Formula & Space group & Case & experiment & Theory & Remark & Result \\
\hline
magnesium titanate & No. 12 & - & MgTiO3 (R-3): Debye temperature 687 K (from elastic constants, from the density and sound velocities measured by Liebermann); MgTiO3 (ilmenite structure, R-3): longitudinal speed of sound 8.38 km/s (polycrystal), transverse speed of sound 4.49 km/s (polycrystal) & SevenNet-0 (machine-learned potential) & - & G$_{VRH}$ 49.34 GPa; isotropic Young's modulus in the Voigt–Reuss–Hill (VRH) scheme 128.8 GPa; ν$_{VRH}$ 0.306; polycrystalline longitudinal sound velocity 7.261 km/s; transverse acoustic velocity v$_{T}$ in polycrystalline form 3.842 km/s; Debye characteristic temperature from elastic data 559.4 K \\
C & Fd-3m & -1.5% uniaxial strain along [110], other dimensions held & - & r²SCAN & - & E$_{strain}$ 4.924 meV atom⁻¹; tension-positive uniaxial stress -18.96 GPa \\
InScLaN$_{3}$ & No. 44 & lattice fixed to that of YScInN$_{3}$ & - & GGA-PBEsol & without LO-TO splitting & highest optical phonon frequency at Γ 572 1/cm \\
Pd3GaBiS2 & R-3m & +3% biaxial strain in the (10-10) plane & - & GGA-PBEsol & - & calculated E$_{g}$ 0.0 eV \\